Simulation summary

| Compound | Symmetry | System | Functional | Remark | Result | measured |
|---|---|---|---|---|---|---|
| beta-Bi2Mo2O9 | - | - | LDA | - | unit-cell parameter a 11.655 Å; length of lattice vector b 10.647 Å; lattice parameter c 16.477 Å; beta 134.59 degrees | - |
| PbCuAsS3 | Pmn21 | - | r2SCAN+rVV10 | - | cohesive energy E_coh 3.65 eV per atom | - |
| zincblende aluminum antimonide | - | - | PBE+D3 | - | compressional wave velocity vp 4.70 km s⁻¹; transverse acoustic velocity 2.64 km s⁻¹; θ_Debye 282 K | longitudinal speed of sound = 4.91 km/s, transverse speed of sound = 2.84 km/s, Debye temperature = 292 K (referred to 0 K) |
| rutile titania | - | - | optB88-vdW | - | isotropic shear modulus 109 GPa; Young's modulus (isotropic average) 280 GPa; effective isotropic Poisson ratio 0.286; elastic stiffness coefficient c11 267 GPa; elastic stiffness coefficient c12 189 GPa; elastic stiffness coefficient c13 154 GPa | shear modulus = 110 GPa (rutile, 298 K), Young's modulus = 283 GPa (rutile, ceramic), Poisson's ratio = 0.28 (296 K, purity 99.6%, sample density 4.01 g/cm3), C11 = 266 GPa (rutile, single crystal), C12 = 176 GPa (rutile, single crystal, 293 K), C13 = 150 GPa (rutile) |
| antigorite m = 17 (Mg48Si34O85(OH)62) | - | - | revPBE+D3 | - | calculated band gap Eg 4.6 eV | - |
| orthorhombic yttrium trifluoride | Pnma | - | rVV10 | - | V/N 12 Å^3/atom | volume = 11.96 Å³/atom (diffraction) |
| spinel MnCr2S4 | Fd-3m | - | LAK | - | V/N 19 Å^3/atom | volume = 18.45 Å³/atom (diffraction) |
| rocksalt sodium iodide | - | - | optB88-vdW | without LO-TO splitting | top zone-centre optical mode 119 1/cm | NaI (Fm-3m): highest zone-centre phonon = 115 cm⁻¹ (film, far-infrared transmission) |
| hcp rhenium | - | - | r2SCAN+rVV10 | - | unit-cell parameter a 2.752 Å; lattice parameter c 4.452 Å | a = 2.761, c = 4.456 Å (295 K, x-ray diffraction) |
| D022 tantalum trialuminide | I4/mmm | - | PBE+D3 | - | formation energy per atom -0.3 eV per atom | formation enthalpy = -95.3 kJ/mol (298 K, Knudsen effusion mass spectrometry) |
| tetragonal MgTa2O6 (magnesium tantalate) | P4_2/mnm | - | PBEsol | of the electrons alone, at long wavelengths | refr. index 2.27; optical birefringence 0.100 | refractive index = 2.18 (along c, direct focusing in a polarizing microscope) |
| B2 cesium bromide | - | - | HSE06+D3 | - | calculated band gap Eg 5.9 eV | band gap = 7.3 eV (CsCl type, mostly low-temperature values) |
| orthorhombic Pd1 Zr1 | Cmcm | - | PET-OMATPES (a learned potential that was trained on r2SCAN), at its own relaxed structure and not DFT's | - | formation energy per atom -0.7 eV per atom | Pd1 Zr1 (Cm): formation enthalpy = -122.6 kJ/mol (high-temperature mixing calorimetry at 1400 K) |
| wurtzite zinc(II) oxide | P6_3mc | - | r2SCAN+D4 | - | elastic stiffness coefficient c33 222 GPa; elastic stiffness coefficient c44 37.4 GPa; elastic stiffness coefficient c66 39.7 GPa | C33 = 209.5 GPa (hexagonal), C44 = 42.47 GPa (hexagonal, single crystal, 298 K), C66 = 44.29 GPa (wurtzite) |
| B1 calcium selenide | - | - | HSE06 | - | ε(0) 11 | static permittivity = 7.8 |
| hexagonal Mn3 Sn1 | P6_3/mmc | - | r2SCAN | - | local spin moment on Mn 3.92 μ_B | ordered moment = 3 μB (hexagonal, AB-stacked breathing kagome, for Mn, neutron diffraction) |
| LaTi2Al20 | Fd-3m | - | rVV10 | - | compressional wave velocity vp 7.21 km s⁻¹; transverse acoustic velocity 4.40 km s⁻¹; θ_Debye 557 K | - |
| orthorhombic Cd1 Cs2 Ge3 S8 | P2_12_12_1 | on the r2SCAN+rVV10 structure | mBJ | - | calculated minimum vertical gap between the valence and conduction bands 3.31 eV | band gap = 3.38 eV (orthorhombic) |
| rutile-type ruthenium oxide | - | - | HSEsol | - | calculated minimum vertical gap between the valence and conduction bands 0.40 eV | - |
| zinc-blende HgSe | F-43m | - | PET-OMat (a learned potential that was trained on PBE), at its own relaxed structure and not DFT's | - | formation energy per atom -0.2 eV per atom | formation enthalpy = -43.3 kJ/mol |
| rhombohedral CsIO3 (cesium iodate) | R3m | - | vdW-DF3-opt2 | - | unit-cell parameter a 6.525 Å; lattice parameter c 8.023 Å | a = 6.605, c = 8.087 Å (296 K, diffraction) |
| monoclinic Pb2O3 (lead sesquioxide) | P2_1/c | - | r2SCANh | - | V/N 15 Å^3/atom | volume = 15.28 Å³/atom (diffraction) |
| trigonal FeBr2 (ferrous bromide) | P-3m1 | - | PBEsol | in its own antiferromagnetic order | magnetic moment per atom 0.0 μB per atom | saturation moment per atom = 1.416 μB (in a saturating field, 4.2 K, magnetization above the metamagnetic transition at 3.15 T) |
| hcp yttrium | - | - | HSE06+D3 | - | θ_Debye 273 K | Debye temperature = 256 K (low temperature) |
| Cu3Mg(OH)6Cl2 | P-3m1 | - | SCAN | - | unit-cell parameter a 6.206 Å; lattice parameter c 5.760 Å | a = 6.273, c = 5.747 Å (293 K, diffraction) |
| cubic strontium chloride | - | - | rev-vdW-DF2 | - | calculated minimum vertical gap between the valence and conduction bands 5.32 eV | band gap = 7.5 eV |
| hexagonal B2 Nd3 Ni13 | P6/mmm | - | MS2 | 4f moments left out | local spin moment on Ni 0.56 μ_B | - |
| orthorhombic Cd1 Cs1 Se3 Sm1 | Cmcm | - | B3LYP | 4f levels left out | calculated band gap Eg 3.2 eV | band gap = 2.47 eV (single crystal, (010) face) |
| tetragonal Ba1 Mn2 P2 | I4/mmm | - | r2SCAN+D3 | - | V/N 21 Å^3/atom | volume = 21.29 Å³/atom (diffraction) |
| rocksalt potassium iodide | - | - | PBE0 | - | ω_max(Γ) with LO-TO splitting 131 1/cm; Γ-point LO phonon wavenumber 131 1/cm | zone-centre LO phonon = 138 cm⁻¹ (derived from TO frequency and measured dielectric constants, Lyddane-Sachs-Teller relation) |
| B2 RuGa | - | - | r2SCAN-L | - | unit-cell parameter a 3.018 Å | a = 3.01 Å (CsCl type) |
| beta-MnS | F-43m | - | optB88-vdW | - | calculated band gap Eg 1.0 eV | - |